Formula & Space group & Case & Functional & Remark & Result & experiment \\
\hline
Co4NaKSe4 & C2/m & - & DFT-PBE & - & unit-cell parameter a 13.43 Å; cell parameter along the b axis 3.864 Å; unit-cell parameter c 7.715 Å; density ρ 5.300 g cm⁻³; average nearest-neighbor distance ⟨dNN⟩ 2.533 Å; conventional-cell β 106.1 deg & - \\
GaN & P6_3/mmc & under an applied pressure of 1.5 GPa & rVV10 & - & unit-cell parameter a 3.221 Å; unit-cell parameter c 6.749 Å; density ρ 4.587 g cm⁻³; average nearest-neighbor distance ⟨dNN⟩ 1.859 Å; min. NN distance for Ga 1.859 Å & GaN (P63mc) at ambient pressure: density 6.15 g/cm³ (298 K) \\
Al2GaN3 & Cmc2_1 & -2.4% (001) biaxial strain & DFT-PBEsol & - & unit-cell parameter a 3.062 Å; cell parameter along the b axis 15.89 Å; unit-cell parameter c 5.125 Å; density ρ 4.416 g cm⁻³; average nearest-neighbor distance ⟨dNN⟩ 1.872 Å; shortest Ga–X distance (X in the first shell) 1.913 Å & - \\
Ge7Si & P3m1 & - & DFT-PBE & - & unit-cell parameter a 4.039 Å; unit-cell parameter c 13.27 Å; density ρ 4.752 g cm⁻³; average nearest-neighbor distance ⟨dNN⟩ 2.471 Å & - \\
ZrHfSr2O6 & I4/m & +0.8% (001) biaxial strain & DFT-PBEsol & - & unit-cell parameter a 5.772 Å; unit-cell parameter c 8.259 Å; density ρ 6.530 g cm⁻³; average nearest-neighbor distance ⟨dNN⟩ 2.177 Å; shortest Zr–X distance (X in the first shell) 2.074 Å; maximum distance from Zr to its first-shell neighbors 2.100 Å & - \\
AlCoMoTi & Pmmm & -1.5% (010) biaxial strain & DFT-PBE & - & unit-cell parameter a 3.157 Å; cell parameter along the b axis 4.151 Å; unit-cell parameter c 4.219 Å; density ρ 6.900 g cm⁻³; average nearest-neighbor distance ⟨dNN⟩ 2.607 Å; shortest Co–X distance (X in the first shell) 2.607 Å & - \\
MgS & P6_3mc & -0.75% (11-20) biaxial strain & DFT-PBEsol & - & unit-cell parameter a 3.996 Å; unit-cell parameter c 12.87 Å; density ρ 2.088 g cm⁻³; average nearest-neighbor distance ⟨dNN⟩ 2.439 Å; shortest S–X distance (X in the first shell) 2.437 Å; maximum distance from S to its first-shell neighbors 2.447 Å & unstrained MgS (cubic, Fm-3m): density 2.68 g/cm³ (298 K) \\
AuIn4 & C2/m & - & DFT-PBEsol & - & unit-cell parameter a 6.152 Å; cell parameter along the b axis 3.552 Å; unit-cell parameter c 11.07 Å; density ρ 9.152 g cm⁻³; average nearest-neighbor distance ⟨dNN⟩ 2.922 Å; conventional-cell β 100.1 deg & - \\
Mo4S7Se & Pm & -4.5% (001) biaxial strain & PBE+D3(BJ) & - & unit-cell parameter a 5.232 Å; cell parameter along the b axis 3.023 Å; unit-cell parameter c 12.38 Å; density ρ 5.827 g cm⁻³; average nearest-neighbor distance ⟨dNN⟩ 2.382 Å; shortest Se–X distance (X in the first shell) 2.501 Å & - \\
CrBaO3 & P-3m1 & - & PBE+U & - & unit-cell parameter a 5.703 Å; unit-cell parameter c 13.91 Å & - \\
BiCuOTe & P4/nmm & +0.5% (001) biaxial strain & DFT-r2SCAN & - & unit-cell parameter a 4.050 Å; unit-cell parameter c 9.587 Å; density ρ 8.786 g cm⁻³; average nearest-neighbor distance ⟨dNN⟩ 2.504 Å; shortest Bi–X distance (X in the first shell) 2.358 Å; maximum distance from Bi to its first-shell neighbors 2.358 Å & unstrained BiCuOTe (P4/nmm): a = 4.039, c = 9.527 Å (293 K, neutron powder diffraction) \\
Gd2GeSi3 & Pnma & - & PBE+U & - & unit-cell parameter a 8.609 Å; cell parameter along the b axis 6.097 Å; unit-cell parameter c 9.513 Å & - \\
FePtPdNi & Pmmm & -1.2% biaxial strain in the (100) plane & DFT-PBEsol & - & unit-cell parameter a 3.672 Å; cell parameter along the b axis 3.743 Å; unit-cell parameter c 3.763 Å; density ρ 13.36 g cm⁻³; average nearest-neighbor distance ⟨dNN⟩ 2.622 Å; shortest Pd–X distance (X in the first shell) 2.622 Å & - \\
Ag2CuSn & Pm & - & DFT-PBEsol & - & unit-cell parameter a 5.051 Å; cell parameter along the b axis 4.577 Å; unit-cell parameter c 5.817 Å; density ρ 9.829 g cm⁻³; average nearest-neighbor distance ⟨dNN⟩ 2.796 Å; conventional-cell β 90.25 deg & - \\
InFeO3 & R3c & no spin & DFT (LDA) & - & unit-cell parameter a 5.164 Å; unit-cell parameter c 12.74 Å; density ρ 7.402 g cm⁻³; average nearest-neighbor distance ⟨dNN⟩ 1.930 Å & - \\
ZrSiSe4 & P-4m2 & under an applied pressure of 0.5 GPa & DFT-PBEsol & - & unit-cell parameter a 4.403 Å; unit-cell parameter c 6.834 Å; density ρ 5.455 g cm⁻³; average nearest-neighbor distance ⟨dNN⟩ 2.535 Å; average distance from the Si site to its 8 nearest neighbors 2.776 Å & - \\
SiO2 & C2 & uniaxial strain ∥ [010]: -1% & DFT-PBEsol & - & unit-cell parameter a 7.663 Å; cell parameter along the b axis 11.87 Å; unit-cell parameter c 4.941 Å; density ρ 1.942 g cm⁻³; average nearest-neighbor distance ⟨dNN⟩ 1.621 Å; shortest O–X distance (X in the first shell) 1.611 Å & unstrained SiO2 (amorphous, fused quartz fiber): density 2.2 g/cm³ \\
AlGa2In2N5 & R3m & uniaxial strain ∥ [11-20]: +1% & DFT (LDA) & - & unit-cell parameter a 3.058 Å; unit-cell parameter c 37.73 Å; density ρ 7.548 g cm⁻³; average nearest-neighbor distance ⟨dNN⟩ 2.134 Å; shortest Ga–X distance (X in the first shell) 2.095 Å; maximum distance from Ga to its first-shell neighbors 2.162 Å & - \\
GaInSe2 & R3m & under an applied pressure of 4 GPa & r²SCAN+D3(BJ) & - & unit-cell parameter a 3.791 Å; unit-cell parameter c 23.43 Å; density ρ 5.849 g cm⁻³; average nearest-neighbor distance ⟨dNN⟩ 2.513 Å; shortest Se–X distance (X in the first shell) 2.453 Å; maximum distance from Se to its first-shell neighbors 2.582 Å & - \\
Co6Cr2SrP5 & Pmmn & - & DFT-PBE & - & unit-cell parameter a 3.558 Å; cell parameter along the b axis 10.70 Å; unit-cell parameter c 9.392 Å & - \\
BiIn2F & P4/nmm & -1.6% (001) biaxial strain & PBE+D3(BJ) & - & unit-cell parameter a 4.008 Å; density ρ 7.645 g cm⁻³; average nearest-neighbor distance ⟨dNN⟩ 2.790 Å; shortest F–X distance (X in the first shell) 2.463 Å; maximum distance from F to its first-shell neighbors 2.463 Å & - \\
Co8GeP5 & Cmcm & - & DFT-PBE & - & unit-cell parameter a 3.202 Å; cell parameter along the b axis 12.43 Å; unit-cell parameter c 16.15 Å & - \\
MoTiH & Cm & - & DFT-PBE & - & unit-cell parameter a 4.821 Å; cell parameter along the b axis 3.147 Å; unit-cell parameter c 4.575 Å; density ρ 6.961 g cm⁻³; average nearest-neighbor distance ⟨dNN⟩ 1.861 Å; conventional-cell β 95.46 deg & - \\
ReMoW2S8 & P-6m2 & - & PBE+D3(BJ) & - & unit-cell parameter a 3.152 Å; unit-cell parameter c 24.05 Å; density ρ 7.272 g cm⁻³; average nearest-neighbor distance ⟨dNN⟩ 2.402 Å & - \\
rock-salt SrO & Fm-3m & under an applied pressure of 2 GPa & DFT-r2SCAN & - & unit-cell parameter a 5.134 Å; density ρ 5.085 g cm⁻³; average nearest-neighbor distance ⟨dNN⟩ 2.567 Å; shortest O–X distance (X in the first shell) 2.567 Å; maximum distance from O to its first-shell neighbors 2.567 Å; relative volume variation -2.015 % & SrO (Fm-3m) at ambient pressure: density 5.009 g/cm³ (298 K); SrO (rock salt, Fm-3m) at ambient pressure: a = 5.15 Å \\
AuO2 & Cmcm & +3% (001) biaxial strain & PBE+D3(BJ) & doubtful & unit-cell parameter a 3.175 Å; cell parameter along the b axis 10.92 Å; unit-cell parameter c 4.867 Å; average nearest-neighbor distance ⟨dNN⟩ 2.038 Å; shortest Au–X distance (X in the first shell) 2.038 Å; maximum distance from Au to its first-shell neighbors 2.038 Å & - \\
Zr2Ge2PCl & P4mm & - & DFT-PBE & - & unit-cell parameter a 3.691 Å; unit-cell parameter c 8.095 Å; density ρ 5.934 g cm⁻³; average nearest-neighbor distance ⟨dNN⟩ 2.702 Å & - \\
Nb4TaN5 & P-6m2 & - & DFT-PBEsol & - & unit-cell parameter a 2.932 Å; unit-cell parameter c 14.30 Å; density ρ 9.711 g cm⁻³; average nearest-neighbor distance ⟨dNN⟩ 2.214 Å; shortest Nb–X distance (X in the first shell) 2.214 Å; maximum distance from Nb to its first-shell neighbors 2.222 Å & - \\
In2CS & R3m & -1% biaxial strain in the (0001) plane & DFT-PBEsol & - & unit-cell parameter a 3.757 Å; unit-cell parameter c 19.93 Å; density ρ 5.597 g cm⁻³; average nearest-neighbor distance ⟨dNN⟩ 2.260 Å; shortest C–X distance (X in the first shell) 2.147 Å; maximum distance from C to its first-shell neighbors 2.211 Å & - \\
PtRuMn6N2 & P4/mmm & - & DFT-PBEsol & doubtful & unit-cell parameter a 3.783 Å; unit-cell parameter c 7.663 Å; density ρ 9.902 g cm⁻³; average nearest-neighbor distance ⟨dNN⟩ 2.047 Å & - \\
Nb2TaN3 & Immm & - & DFT-PBE & - & unit-cell parameter a 3.127 Å; cell parameter along the b axis 4.417 Å; unit-cell parameter c 9.395 Å; density ρ 10.46 g cm⁻³; average nearest-neighbor distance ⟨dNN⟩ 2.188 Å & - \\
Pb3ZrTi2O9 & Pm & +1.2% biaxial strain in the (001) plane & DFT-PBEsol & - & unit-cell parameter a 5.855 Å; cell parameter along the b axis 4.015 Å; unit-cell parameter c 8.862 Å; density ρ 7.891 g cm⁻³; average nearest-neighbor distance ⟨dNN⟩ 2.021 Å; shortest O–X distance (X in the first shell) 1.758 Å & - \\